{"compound": "tetragonal CdMgO2", "space_group": "I-42d, No. 122", "method": "MS1", "computed lowest direct bandgap [eV]": 1.569}
{"compound": "trigonal BaOsGeO6", "space_group": "P312, No. 149", "system": "sheared by +3.6% between the [1-100] and [11-20] axes", "method": "r²SCAN", "E_strained − E_unstrained [meV per atom]": 3.236, "shear stress component [GPa]": 2.020}
{"compound": "tetragonal CoCuIn", "space_group": "I4mm, No. 107", "system": "P = 8 GPa", "method": "HSE", "computed band gap [eV]": 0.0}
{"compound": "β-W-type Nb3In", "system": "(001)-plane biaxial strain: -2%", "method": "LDA", "computed band gap [eV]": 0.0, "experiment": "unstrained Nb3In (Pm-3n): band gap 0 eV (a metal, no gap)"}
{"compound": "rhombohedral LiSc4Ir2", "space_group": "R-3m, No. 166", "method": "HSE", "D(E) averaged from about 0.2 eV below to about 0.2 eV above EF [states/eV per atom]": 0.701}
{"compound": "cubic TiCoBi", "space_group": "F-43m, No. 216", "system": "constrained to the TiCoSb lattice", "method": "GGA-PBEsol", "maximum local spin moment [μB]": 0.000}
{"compound": "trigonal ZrMo2O8", "space_group": "P-3m1, No. 164", "system": "+1% strain applied along the [1-100] axis", "method": "AK13", "remark": "doubtful", "harmonic mean of the directional hole effective masses [m_e]": 5.075}
{"compound": "monoclinic MnFe6", "space_group": "C2/m, No. 12", "method": "MEAM (force field)", "remark": "not the ground state", "compression modulus [GPa]": 165}
{"compound": "orthorhombic YPdAu4", "space_group": "Cmcm, No. 63", "method": "GGA-PBEsol", "transverse wave speed cT in a polycrystalline solid [km/s]": 1.381, "elastic Debye temperature θD [K]": 177.8}
{"compound": "monoclinic Ba3CaLa2N4", "space_group": "Pm, No. 6", "system": "P = 4.5 GPa", "method": "r²SCAN", "longest La–X distance (X = first-shell neighbor) [angstrom]": 2.659, "volume change [%]": -11.56}
{"compound": "cubic Laves phase YCo2", "method": "r²SCAN", "net magnetization [μ_B/atom]": 0.6, "experiment": "YCo2 (amorphous): saturation moment per atom 1.07 μB (approximate, moment per Co atom)"}
{"compound": "cubic Co", "space_group": "Pm-3n, No. 223", "method": "GGA-PBEsol", "net magnetization [μ_B/atom]": 1.7, "experiment": "Co (phase not stated): saturation moment per atom 1.71 μB (bulk crystalline)"}
{"compound": "monoclinic LaSnO2Br", "space_group": "Cm, No. 8", "method": "N12", "remark": "doubtful: it includes the strain energy of another functional's geometry", "formation enthalpy [eV atom⁻¹]": -2.3}
{"compound": "tetragonal Cu4STe3", "space_group": "P4mm, No. 99", "method": "vdW-DF-cx", "computed band gap [eV]": 0.0}
{"compound": "tetragonal Co3AuN", "space_group": "P-4m2, No. 115", "method": "vdW-DF-C09", "remark": "not the ground state", "computed band gap [eV]": 0.0}
{"compound": "orthorhombic La2GaAl4Si", "space_group": "Amm2, No. 38", "method": "HSE", "formation enthalpy [eV atom⁻¹]": -0.6}
{"compound": "triclinic Ta2O5", "space_group": "P-1, No. 2", "system": "constrained to the V2O5 lattice", "method": "rVV10", "remark": "doubtful", "harmonic mean of the directional hole effective masses [m_e]": 1.784}
{"compound": "tetragonal In2AlSb3", "space_group": "I4/mmm, No. 139", "system": "under uniaxial strain of +3% in the [110] direction, other dimensions fixed", "method": "r²SCAN", "D(E) averaged from about 0.2 eV below to about 0.2 eV above EF [states/eV per atom]": 0.582, "E_strained − E_unstrained [meV per atom]": 7.095, "uniaxial tensile stress (negative in compression) [GPa]": 2.796}
{"compound": "monoclinic MnPtPdNi", "space_group": "P2/m, No. 10", "method": "r2SCAN+rVV10", "remark": "doubtful: it includes the strain energy of another functional's geometry", "formation enthalpy [eV atom⁻¹]": -0.3}
{"compound": "monoclinic Ag3AuIn5Sn3", "space_group": "Cm, No. 8", "method": "HSE", "formation enthalpy [eV atom⁻¹]": 0.0}
{"compound": "rhombohedral CaPd4O8", "space_group": "R-3m, No. 166", "method": "r²SCAN", "mean atomic volume [A^3/atom]": 14}
{"compound": "monoclinic MgVPO6", "space_group": "Cm, No. 8", "method": "r²SCAN", "formation enthalpy [eV atom⁻¹]": -2.5}
{"compound": "cubic Ce3Te4", "space_group": "I-43d, No. 220", "method": "HSE", "remark": "doubtful: the run may have ended in a false, metastable or unconverged electronic or spin state", "D(E) averaged from about 0.4 eV below to about 0.4 eV above EF [states/eV per atom]": 0.942, "spin polarization near the Fermi level [%]": 97.90, "maximum local spin moment [μB]": 1.223, "experiment": "ordered moment 0.66 μB (for Ce, 1.5 K, neutron powder diffraction)"}
{"compound": "tetragonal AgZnTe2", "space_group": "I-42d, No. 122", "system": "+1.5% strain applied along the [110] axis", "method": "r²SCAN", "computed band gap [eV]": 0.0}